Calculated properties

compound  symmetry  case  measured  functional  remark  calculated minimum direct band gap [eV]
γ-InSe  R3m  +1.2% biaxial strain in the (0001) plane  unstrained InSe (rhombohedral, R3m): smallest direct gap = 1.35 eV  HSE06+D3(BJ)  -  0.906
tetragonal Ba2HfS4  I4/mmm  -  -  r2SCAN meta-GGA  -  1.338
orthorhombic PbZnS2  Pmn2_1  at a pressure of 2 GPa  -  rVV10  doubtful: the gap is so narrow that the bands may be crossed or inverted  0.718
rhombohedral PtN2O2  R-3m  +4.5% (0001) biaxial strain  -  r2SCAN+D3(BJ)  -  2.005
tetragonal Mg5Zn2O7  I4/mmm  at a pressure of 10 GPa  -  mBJ  -  6.120
beta-cristobalite silica  I-42d  +4.5% biaxial (110) strain at constant perpendicular cell length  unstrained SiO2 (P42/mnm): optical gap = 8.75 eV (single crystal, 290 K, optical absorption threshold)  DFT (PBEsol)  -  5.447
rhombohedral Ba2PBr  R-3m  -  -  DFT (PBEsol)  -  1.081
orthorhombic SnHfO4  Pmmm  -  -  HSE06 hybrid DFT  -  3.840